When Ca2BiInS5 (Cmc21) (at 2 GPa) is calculated with CHGNet 0.3.0 (machine-learned potential), the V/N is 22.8 Å³/atom.

We ran HSE on orthorhombic ordered Mg0.75Hg0.25Te0.25Se0.75 (Ima2) and found that its V/N is 28.7 Å³/atom.

When tetragonal ordered In0.4Ga0.2Al0.4N (I-4m2) is calculated with r²SCAN, the V/N is 12.5 Å³/atom.

We ran GGA-PBEsol on K2NaSbO4 (I-4) and found that its V/N is 18.3 Å³/atom.

We ran PET-OMat-S (machine-learned potential) on monoclinic Al2 Ga2 N3 P1 (Cm) (uniaxial strain ∥ [001]: -1%) and found that its V/N is 13.3 Å³/atom.

When rhombohedral Au4 Mg1 Sc1 Zn2 (R-3m) (R-3m-type order, 50% pairs of dissimilar atoms) is calculated with MACE-MPA-0 (machine-learned potential), the V/N is 17.5 Å³/atom.

When SrCuH4 (I4/mcm) is calculated with r²SCAN, the V/N is 12.1 Å³/atom.

When CrRu2ZnHg (Pmmn) is calculated with PET-OMat-S (machine-learned potential), the V/N is 15.5 Å³/atom.

When monoclinic Ge2 Te5 (C2/m) is calculated with GGA-PBEsol, the V/N is 29.6 Å³/atom.

We ran SCAN on purple gold (AuAl2) and found that its V/N is 17.7 Å³/atom. When it is measured, the volume is 18.00 Å³/atom (diffraction).

We ran r²SCAN on orthorhombic Ge2 Pd1 (Cmce) and found that its V/N is 17.4 Å³/atom.

We ran SevenNet-0 (machine-learned potential) on orthorhombic Ba2 Hf1 O1 S3 (Immm) ((001) plane strained biaxially by -1%) and found that its V/N is 24.1 Å³/atom.